Computed values

LDA gives the Zr-Cr-Au compound ZrCrAu8 (P4/m) a net magnetization of 0.34 μ_B/atom.
PBEsol predicts that RuNiAg2 (Fm-3m) has a net magnetization of 0.58 μ_B/atom.
r2SCAN-L gives vanadium monoselenide (P63/mmc) (+2% [0001] uniaxial strain) (remark: not the ground state) a net magnetization of 1.46 μ_B/atom.
PBEsol predicts that the Fe-Pt-Cd compound FePt2Cd (P4/mmm) has a net magnetization of 0.87 μ_B/atom.
rMS-RPBEl predicts that ReVS3Te (P3m1) (lattice parameters set to MoReS3Te values) has a net magnetization of 0.14 μ_B/atom.
HSE06 predicts that Mn2Pb2S3Te (Pm) (remark: not the ground state) has a net magnetization of 1.25 μ_B/atom.
HSE06 gives the La-Co-Pd compound LaCo3Pd2 (Cmmm) (-3% [010] uniaxial strain) (remark: doubtful: the cells may be in different spin or electronic states, so their differences needn't come from the stated change) a net magnetization of 0.92 μ_B/atom.
rev-vdW-DF2 predicts that the Fe-Be compound FeBe3 (P4/mmm) (-0.8% [110] uniaxial strain) (remark: not the ground state) has a net magnetization of 0.00 μ_B/atom.
AM05 gives the Ba-Ir compound BaIr (R-3m) (remark: doubtful) a net magnetization of 0.00 μ_B/atom.
r2SCAN predicts that Sc2CrN3 (I4/mmm) (remark: not the ground state) has a net magnetization of 0.50 μ_B/atom.
HSE06 gives the strontium manganese antimonide SrMn2Sb2 (P-3m1) (under biaxial strain of -2% in the (0001) plane) (remark: not the ground state; doubtful: it relaxed to a cell whose proportions differ from the given one's by over 8%) a net magnetization of 2.00 μ_B/atom.
r2SCAN predicts that the Hf-Ti-Mn-Al compound Hf2TiMnAl3 (P6mm) (-2% [11-20] uniaxial strain) (remark: doubtful) has a net magnetization of 0.31 μ_B/atom.
HSEsol predicts that the Re-Ag compound ReAg8 (I4/mmm) has a net magnetization of 0.37 μ_B/atom.
HSE06 gives the Ni-Au-Cu compound Ni2AuCu (Cmmm) a net magnetization of 0.47 μ_B/atom.
r2SCAN+rVV10 predicts that the iron cobalt platinum nitride FeCo2PtN (P4/mmm) has a net magnetization of 1.31 μ_B/atom.
r2SCAN+rVV10 gives Hf2CrN3 (Immm) (+0.75% biaxial strain in the (001) plane) a net magnetization of 0.43 μ_B/atom.
HSE06 predicts that CdLa2VO6 (R-3) has a net magnetization of 0.10 μ_B/atom.
HSE06 gives the Ni-Pt compound NiPt2 (I4/mmm) a net magnetization of 0.58 μ_B/atom.
r2SCAN+rVV10 predicts that the Ni-Cu-Zn-Al compound NiCuZnAl (F-43m) (lattice parameters set to PdCuZnAl values) has a net magnetization of 0.00 μ_B/atom.
Experiment gives Fe0.25Pt0.75 (alloy, Fm-3m) a saturation moment per atom of 0.94 μB (4.2 K, magnetization). SCAN gives L12 Pt3Fe (remark: not the ground state) a net magnetization of 1.20 μ_B/atom.
PBEsol predicts that trimanganese silicide (Pm-3n) (lattice parameters set to Mo3Si values) has a net magnetization of 1.80 μ_B/atom.
PBEsol+SOC predicts that the Mn-Co compound Mn3Co (Pmmm) has a net magnetization of 0.00 μ_B/atom.
r2SCAN+rVV10 gives Hf2CrMn3 (R-3m) (-0.75% uniaxial strain along [1-100]) (remark: doubtful) a net magnetization of 0.58 μ_B/atom.
r2SCAN predicts that B2 NiMn (Pm-3m) (+1.5% uniaxial strain along [001]) has a net magnetization of 2.40 μ_B/atom.
r2SCAN predicts that the technetium nickel palladium selenide TcNiPdSe6 (P312) (remark: doubtful: a missing or small moment may come from starting with too little spin, or none) has a net magnetization of 0.00 μ_B/atom.
HSE06 gives the chromium copper selenide CrCu3Se4 (P-43m) a net magnetization of 0.13 μ_B/atom.
r2SCAN predicts that the Ti-Au compound TiAu5 (Cmmm) (pressurized to 10 GPa) has a net magnetization of 0.16 μ_B/atom.
PBEsol+U gives cubic manganese hexafluorozirconate (Fm-3m) (under biaxial strain of +0.5% in the (001) plane) a net magnetization of 0.62 μ_B/atom.
HSE06 predicts that MnGeF6 (P-1) has a net magnetization of 0.00 μ_B/atom.
N12 predicts that the Mg-Dy-Al-Pb compound MgDyAlPb2 (P3m1) has a net magnetization of 0.88 μ_B/atom.
PBEsol+SOC predicts that LaTiO (P4/nmm) has a net magnetization of 0.31 μ_B/atom.
PBEsol gives the Na-Rh compound Na2Rh (Fm-3m) (pressurized to 1 GPa) a net magnetization of 0.13 μ_B/atom.